LDA gives rutile titanium dioxide an atomic volume of 10.1 A^3/atom. In the lab, it shows a volume of 10.41 Å³/atom (diffraction).

rev-vdW-DF2 gives WReS4 [No. 187] an atomic volume of 17.8 A^3/atom.

MACE-MPA-0 (machine-learned potential) gives Zr4Co7Ge6 [No. 229] (uniaxial strain ∥ [001]: +3%) an atomic volume of 14.8 A^3/atom.

SevenNet-l3i5+D3(BJ) (machine-learned potential) predicts that AgBiO2 [No. 99] has an atomic volume of 15.2 A^3/atom.

PET-OMat-S (machine-learned potential) predicts that CoNi2GeSi2 [No. 6] (under biaxial strain of -1.5% in the (001) plane) has an atomic volume of 12.0 A^3/atom.

GGA-PBE gives Ba2ZnSb2 [No. 72] an atomic volume of 36.0 A^3/atom. Experimentally, Ba2ZnSb2 (Ibam) has a volume of 35.37 Å³/atom (200 K, diffraction).

PET-OMat-S (machine-learned potential) predicts that AuCuI2 [No. 160] (pressurized to 1.5 GPa) has an atomic volume of 30.1 A^3/atom.

AM05 predicts that ordered Ba0.5Sr0.5O [No. 166] has an atomic volume of 26.6 A^3/atom.

GFN1-xTB (tight binding) gives ordered Sn0.25Si0.75 [No. 156] an atomic volume of 24.1 A^3/atom.

PET-OMat-S (machine-learned potential) gives NaCaAsO4 [No. 62] (under biaxial strain of +3% in the (001) plane) an atomic volume of 15.4 A^3/atom. As measured, unstrained NaCaAsO4 (Pnma) has a volume of 14.32 Å³/atom (173 K, diffraction).

SevenNet-0 (machine-learned potential) gives LaLuAl2O6 [No. 121] an atomic volume of 10.6 A^3/atom.

MACE-MPA-0 (machine-learned potential) gives PtNi3Ge2Si2 [No. 6] an atomic volume of 13.7 A^3/atom.

GGA-PBE predicts that ordered Hg0.5Zn0.5Se [No. 156] (under biaxial strain of -1% in the (0001) plane) has an atomic volume of 26.7 A^3/atom.

PET-OMAD-S+D3(BJ) (machine-learned potential) predicts that Ba2HfPbO6 [P4/mmm] (-1.2% uniaxial strain along [001]) has an atomic volume of 14.6 A^3/atom.

r²SCAN gives In3Ga2AlP6 [No. 8] an atomic volume of 22.9 A^3/atom.

MACE-MPA-0 (machine-learned potential) predicts that Pt4Na7Sb [No. 146] has an atomic volume of 26.6 A^3/atom.

EAM (force field) gives CoPt2Fe [No. 166] an atomic volume of 12.8 A^3/atom.

SevenNet-l3i5 (machine-learned potential) predicts that PbTi2SnS6 [No. 123] has an atomic volume of 21.7 A^3/atom.

GGA-PBEsol gives LaScAl2O6 [P-3m1] an atomic volume of 11.8 A^3/atom.

PET-OMat-S (machine-learned potential) predicts that D019 Ti3Ga [No. 194] has an atomic volume of 16.4 A^3/atom. In experiments on it, the volume is 16.54 Å³/atom (diffraction).

PET-OMat-S (machine-learned potential) predicts that D019 Fe3Sn has an atomic volume of 13.9 A^3/atom. Experiment gives it a volume of 13.98 Å³/atom (diffraction).

SevenNet-0 (machine-learned potential) predicts that CoIr2NiSi4 [No. 6] (under biaxial strain of -1.5% in the (001) plane) has an atomic volume of 13.0 A^3/atom.

GGA-PBEsol gives ordered PbS0.5Se0.5 [No. 227] an atomic volume of 27.0 A^3/atom.

PET-MAD-S 1.6 (machine-learned potential) predicts that Li2ScTa [Pmm2] (-0.75% uniaxial strain along [100]) has an atomic volume of 18.8 A^3/atom.

PET-OMat-S (machine-learned potential) predicts that Cu3Au-type LiAu3 has an atomic volume of 16.7 A^3/atom. As measured, it has a volume of 15.68 Å³/atom (diffraction).

GGA-PBEsol gives Si3CO8 [C2] (-1.5% biaxial strain in the (001) plane) an atomic volume of 11.4 A^3/atom.

r²SCAN gives zirconium monosilicide [No. 65] an atomic volume of 18.3 A^3/atom. In experiments on ZrSi (Cmcm), the volume is 17.49 Å³/atom (diffraction).

GGA-PBE gives NaLiO [No. 194] an atomic volume of 11.0 A^3/atom.

PET-OMat-S (machine-learned potential) gives MnCoNi2 [No. 47] (uniaxial strain ∥ [100]: -3.6%) an atomic volume of 11.1 A^3/atom.

GFN1-xTB (tight binding) gives ordered Si0.5Ge0.5 [No. 119] (uniaxial strain ∥ [110]: +1%) an atomic volume of 23.1 A^3/atom.

LDA gives ordered Sn0.1Ge0.9 [No. 44] (uniaxial strain ∥ [001]: +0.8%) an atomic volume of 23.8 A^3/atom.

SevenNet-l3i5+D3(BJ) (machine-learned potential) gives In6WO12 [R-3] (+0.5% uniaxial strain along [1-100]) an atomic volume of 12.7 A^3/atom. Experimentally, unstrained In6WO12 (R-3) has a volume of 12.19 Å³/atom (diffraction).